Computed values

At the BEEF-vdW level, KTP-type RbTiO(PO$_4$) shows a calculated E$_{gap}$ of 3.03 eV. Measurements on RbTiO(PO4) (Pna21) find an optical gap of 3.35 eV (along b, polarized transmission).
At the PBE0 level, CsDyZnTe$_3$ (space group Cmcm, orthorhombic) shows a volume per atom of 37.1 Å3/atom. Experiment gives it a volume of 35.46 Å³/atom (153 K, diffraction).
At the optB86b-vdW level, CsCl-type ScIr shows a ΔE$_f$ of -1.06 eV per atom. Experimentally, ScIr (Pm-3m) has a formation enthalpy of -179.4 kJ/mol, or -0.9297 eV/atom (powder, direct synthesis calorimetry).
At the vdW-DF2 level, delta-NbN shows a ΔE$_f$ of -0.87 eV per atom. Experiment gives NbN (phase not stated) a formation enthalpy of -56.2 kcal/mol (298 K).
According to LAK, Ca$_2$CuO$_3$ (space group Immm, orthorhombic) has a volume per atom of 12.7 Å3/atom. Experimentally, it has a volume of 12.56 Å³/atom (diffraction).
According to DFT (PBEsol), huntite-type GdFe$_3$(BO$_3$)$_4$ has a K$_0$ of 169 GPa.
At the BEEF-vdW, with its ensemble's spread level, UB$_2$ (space group P6/mmm, hexagonal) shows a ΔE$_f$ of -0.61 eV per atom. Measurements on UB2 (P6/mmm) find a formation enthalpy of -161.5 kJ/mol (298 K).
According to optB88-vdW, L12 Fe$_3$Pt (space group Pm$\bar{3}$m, cubic) has a net magnetization of 2.11 μB per atom. Measurements on Fe3Pt (Pm-3m) find a saturation moment per atom of 2.2 μB (Cu3Au (L1_2) type, ordered, extrapolated to 0 K, magnetization).
According to PBE0, LiCuVO4 (space group Imma) has a calculated smallest valence-to-conduction band separation at the same k-point of 4.40 eV. In the lab, it shows an optical gap of 2.15 eV (single crystal, along b, ellipsometry on cooling).
According to r²SCAN+rVV10, L21 Ni$_2$TiGa has a ΔE$_f$ of -0.57 eV per atom. Experiment gives it a formation enthalpy of -170 kJ/mol (298 K, direct reaction calorimetry).
At the evGW0 level, C (space group Fd$\bar{3}$m, cubic) (r²SCAN-relaxed geometry) shows a calculated smallest valence-to-conduction band separation at the same k-point of 7.76 eV. Experiment gives it a smallest direct gap of 7.3 eV (diamond, 298 K).
At the vdW-DF-cx level, FeV2O4 (space group Fd-3m) shows a Fe spin magnetic moment m$_s$ of 3.05 μ_B and a V spin magnetic moment m$_s$ of 1.46 μ_B. In experiments on it, the ordered moment is 0.85 μB (spinel, for V).
At the B3LYP level, zinc blende BeSe (r²SCAN-relaxed geometry) shows a calculated E$_{gap}$ of 4.15 eV. Experimentally, it has a band gap of 4.2 eV.
At the RPA level, fcc Ir (r²SCAN-relaxed geometry) shows a K$_0$ of 360 GPa. In the lab, it shows a bulk modulus of 363 GPa.
At the MS2 level, AlI$_3$ (space group P2$_1$/c, monoclinic) shows a ΔE$_f$ of -0.68 eV per atom. Experiment gives it a formation enthalpy of -309 kJ/mol (298 K).
According to BLYP, jeppeite (K$_2$Ti$_6$O$_{13}$) (space group C2/m, monoclinic) has an a of 15.981 Å, a b-axis lattice constant of 3.826 Å, a lattice parameter c of 9.348 Å and a β of 100.56 deg.
At the DFT (PBEsol) level, spinel ZnCr2S4 (space group Fd-3m) (remark: in its own antiferromagnetic order) shows a net magnetization of 0.00 μB per atom. When ZnCr2S4 (Fd-3m) is measured, the saturation moment per atom is 0.8571 μB (single crystal, in a saturating field, 1.5 K, pulsed-field magnetisation).
According to r²SCANh, CsSCN (space group Pnma, orthorhombic) has an elastic tensor component C$_{33}$ of 27.7 GPa, an elastic tensor component C$_{44}$ of 2.4 GPa and an elastic tensor component C$_{66}$ of 3.3 GPa.
At the rVV10 level, D019 Mg$_{0.75}$Cd$_{0.25}$ shows an a of 6.287 Å and a lattice parameter c of 5.100 Å. In experiments on it, a = 6.273, c = 5.08 Å (hexagonal).
According to rVV10, In2BP3O12 (space group P63/m) has a calculated E$_{gap}$ of 3.66 eV.
At the r²SCAN0 level, Co$_2$MnSn (space group Fm$\bar{3}$m, cubic) shows a ΔE$_f$ of -0.19 eV per atom. When it is measured, the formation enthalpy is -62.5 kJ/mol (give or take 0.029, at 298 K, by direct synthesis calorimetry).
At the r2SCAN meta-GGA level, cubic NaClO$_3$ shows a cohesive energy per atom of 2.91 eV per atom.
According to SCAN, rhombohedral BiI3 (space group R-3) has a ΔE$_f$ of -0.42 eV per atom. In the lab, BiI3 (R-3) shows a formation enthalpy of -150 kJ/mol (298 K).
According to r2SCAN meta-GGA, vulcanite CuTe (space group Pmmn, orthorhombic) has a cohesive energy per atom of 3.16 eV per atom. In experiments on it, the cohesive energy is 578 kJ/mol (heats of formation).